Calculated properties

## Mg-Ag compound MgAg (R3̄m)
EAM (force field) results
remark: doubtful: it relaxed to a cell whose proportions differ from the given one's by over 8%
Voigt–Reuss–Hill shear modulus: 19.47 GPa
E_VRH: 53.05 GPa
elastic stiffness coefficient c11: 104.5 GPa
elastic stiffness coefficient c12: 53.15 GPa
elastic stiffness coefficient c13: 39.50 GPa
elastic stiffness coefficient c33: 106.6 GPa

## Fe-Co-Pt-Ni compound FeCoPtNi (P4mm)
EAM (force field) results
B0: 174 GPa

## Li3N-type Na₃N, (112̄0)-oriented surface, 4.4 Å thick layer
DFT-PBEsol results
work function: 2.28 eV

## titanium nickel germanide TiNiGe (Pnma), (001)-oriented surface, 14.1 Å thick layer
DFT-PBEsol results
mean nearest-neighbour (NN) spacing: 2.424 Å
film thickness t from the outermost nuclear positions: 12.80 Å
shortest interatomic distance d_min: 2.308 Å

## ε-Bi2O3 (Pccn), (001) surface, 8.4 Å film
DFT-PBEsol results
mean nearest-neighbour (NN) spacing: 2.108 Å
film thickness t from the outermost nuclear positions: 7.764 Å
shortest interatomic distance d_min: 2.054 Å

## CdBe₃S₃Se (P3m1), substitutional As impurity at the S site (site 1 of 3), substitution level 1/12
DFT-r2SCAN results
ΔE_sub: 2.49 eV

## PdSe2 (Pa-3), (110) surface, 8.8 Å film
DFT-PBE results
mean nearest-neighbour (NN) spacing: 2.450 Å
film thickness t from the outermost nuclear positions: 8.653 Å
shortest interatomic distance d_min: 2.364 Å

## CdHgPCl (R3m), sheet, 1 layer
PBEsol+D3(BJ) results
calculated energy gap: 0.00 eV

## InCu3O2 (R-3m)
DFT-PBEsol results
D(E) averaged from about 0.2 eV below to about 0.2 eV above EF: 0.082 states/eV per atom

## vaesite (NiS₂)
PET-OMat-S (machine-learned potential) results
E_f: -0.26 eV per atom
experiment: formation enthalpy = -124.9 kJ/mol (298 K)

## Sn₂Si₅Ge₇ (Cm), substitutional Al impurity at the Si site (site 3 of 5), substitution level 1/15
DFT-PBEsol results
remark: doubtful
ΔE_sub: -0.15 eV

## Hf3ZrO8 (Pmm2), neutral Li interstitial, 24-atom cell, from the pure elements
DFT-PBEsol results
formation enthalpy: 2.00 eV